Calculated properties

* InRbS2 in C2/c, No. 15, lattice parameters and atomic positions from r2SCAN+rVV10: G0W0@r2SCAN calculated band gap 3.95 eV
* perovskite ScNdO3: HSE06+D3 (remark: 4f levels left out) calculated band gap 6.23 eV [experimental value: ScNdO3 (Pnma): band gap = 5.52 eV (film, ellipsometry)]
* Sr2PbO4-type SnCd2O4: HSE calculated band gap 2.09 eV
* SrB4O7 in Pmn21: r2SCAN+D3 calculated band gap 8.07 eV [experimental value: optical gap = 10.33 eV (orthorhombic Pmn21, optical absorption edge)]
* Ba6Al4B14O33 in P-1, No. 2, using the r²SCAN-relaxed structure: CAM-B3LYP calculated band gap 9.40 eV
* RhLaO3 in Pnma, No. 62: BEEF-vdW calculated band gap 0.58 eV [experimental value: band gap = 1.6 eV]
* wurtzite CdS in P63mc: OFR2 calculated band gap 1.27 eV [experimental value: band gap = 2.4 eV (greenockite)]
* ZnTm2S4 in Pnma, No. 62, using the r²SCAN-relaxed structure: G0W0@r2SCAN (remark: 4f levels left out) calculated band gap 4.06 eV [experimental value: band gap = 3.6 eV (olivine type)]
* SnBa2CsS4Cl in P21/c, No. 14, lattice parameters and atomic positions from r2SCAN+rVV10: G0W0@r2SCAN, plus r2SCAN's shift by spin-orbit coupling calculated band gap 4.49 eV [experimental value: SnBa2CsS4Cl (α, monoclinic): band gap = 2.6 eV]
* chalcopyrite ZnGeAs2 in I-42d, No. 122, using the r²SCAN-relaxed structure: mTASK calculated band gap 1.06 eV [experimental value: band gap = 1.15 eV]
* NbTbBa2O6 in I4/m, No. 87: PBE0 (remark: 4f levels left out) calculated band gap 5.41 eV
* defect chalcopyrite ZnGa2Se4 in I-4, on the r2SCAN structure: r2SCAN0 calculated band gap 3.46 eV [experimental value: band gap = 2.47 eV (powder, 295 K, diffuse reflectance)]
* alpha-Sb2Te3, lattice parameters and atomic positions from r2SCAN+rVV10: HISS calculated band gap 0.56 eV [experimental value: band gap = 0.3 eV (rhombohedral)]
* AuSe in C2/m, No. 12: B3LYP (remark: it relaxed far from the starting structure) calculated band gap 2.15 eV [experimental value: band gap = 0.7 eV (β, bulk)]
* wolframite-type MoMnO4 in P2/c, No. 13: r2SCANh calculated band gap 2.24 eV
* hexagonal La2O2S in P-3m1, on the r2SCAN structure: HSE calculated band gap 4.11 eV
* InPS4 in I-4, on the r2SCAN structure: HSE calculated band gap 3.50 eV [experimental value: band gap = 3.44 eV]
* NaAsS2 in P21/c, No. 14, using the r²SCAN-relaxed structure: QSGW calculated band gap 3.03 eV [experimental value: band gap = 2.23 eV]
* ZnTmCsTe3 in Cmcm, No. 63: r2SCANh (remark: 4f levels left out) calculated band gap 2.28 eV
* Tl3AsS4 fangite: PBE0 calculated band gap 3.34 eV [experimental value: band gap = 1.8 eV]
* TaTlS3 in Pnma, No. 62: r2SCAN0 calculated band gap 2.01 eV [experimental value: band gap = 0.78 eV (chain structure of edge-sharing double octahedra, powder, optical measurement)]
* Ca4GdO10B3 in Cm, No. 8: r2SCANh calculated band gap 5.94 eV
* InF3 in R-3c, No. 167, using the r²SCAN-relaxed structure: HSE calculated band gap 6.44 eV [experimental value: band gap = 8.2 eV]
* Ba4Ge3S9Cl2 in P63, No. 173, lattice parameters and atomic positions from r2SCAN+rVV10: DD-RSH-CAM with spin-orbit coupling calculated band gap 4.72 eV [experimental value: band gap = 2.91 eV (hexagonal)]